DFT results

PBEsol gives Ni6AuHg [P-6m2] (+2.25% biaxial strain in the (11-20) plane, other dimensions held) a calculated band gap of 0.0 eV. LDA predicts that MoSeTe [#187] (+2.25% biaxial strain in the (0001) plane) has a calculated band gap of 0.2 eV. SCAN predicts that KBiHf2O6 [Pmm2] (-1.5% uniaxial strain along [010]) has a calculated band gap of 3.8 eV. PBE predicts that LiCaSi [#129] has a calculated band gap of 0.0 eV. PBE0@PBE predicts that AlGa2N3 [#156] has a calculated band gap of 4.3 eV. Experimentally, AlGa2N3 (alloy, P63mc) has a band gap of 4.09 eV (film, photoluminescence peak). PBEsol predicts that AlGa2P3 [#156] has a calculated band gap of 1.4 eV. PBEsol+U gives TiSiO4 [#65] a calculated band gap of 1.4 eV. LAK gives Al3GaP2Sb2 [#160] a calculated band gap of 0.2 eV. r²SCAN gives MnFe2Pd4Ni5 [Pmm2] (-1.2% biaxial strain in the (100) plane) a calculated band gap of 0.0 eV. r²SCAN gives ZnCd2SeTe2 [#44] a calculated band gap of 1.3 eV. GLLB-SC gives MgSrSe2 [#166] (+1.5% biaxial strain in the (0001) plane, other dimensions held) a calculated band gap of 4.3 eV. r²SCAN predicts that elpasolite YLiCs2Cl6 [#225] has a calculated band gap of 5.5 eV. Experiment gives YLiCs2Cl6 (Fm-3m) a band gap of 7.5 eV (estimate from optical spectroscopy). PBE gives Co2FeTe4 [#12] a calculated band gap of 0.0 eV. LDA predicts that an atomically thin sheet of Ge2PBr (+2.4% uniaxial strain along a shortest lattice vector, other dimensions held) has a calculated band gap of 0.9 eV. GW (G0W0 from PBEsol) predicts that anatase TiO2 [#141] (+3% biaxial strain in the (001) plane, other dimensions held) has a calculated band gap of 3.4 eV. Experimentally, unstrained TiO2 (anatase, I41/amd) has a band gap of 3.14 eV (powder, single-beam photoacoustic spectroscopy). PBEsol gives NbLiO3 [#15] a calculated band gap of 3.6 eV. When NbLiO3 (trigonal, R3c) is measured, the band gap is 4.2 eV (single crystal). LAK predicts that Mo3WSTe7 [#6] (+2.25% shear strain between [010] and [001]) has a calculated band gap of 0.0 eV. PBEsol predicts that Zr4Al2CO [P-3m1] (on the lattice of Ti4Al2CO) has a calculated band gap of 0.0 eV. HSE06@PBE predicts that RbNaSe [Cmcm] has a calculated band gap of 2.0 eV. PBE gives RuCr3CN3 [#156] (on the lattice of Mo3RuCN3) a calculated band gap of 0.0 eV. PBEsol predicts that FeSi-type RuSi [#198] (+3% uniaxial strain along [111]) has a calculated band gap of 0.2 eV. As measured, unstrained RuSi (P213) has a band gap of 0.31 eV (activated resistivity). HSEsol predicts that TiSiN2O [#9] has a calculated band gap of 3.7 eV. WC predicts that InCsSe3 [#14] (on the lattice of CsInTe3) has a calculated band gap of 1.5 eV. HSE06 gives HfZrN2F2 [P-4m2] a calculated band gap of 4.9 eV.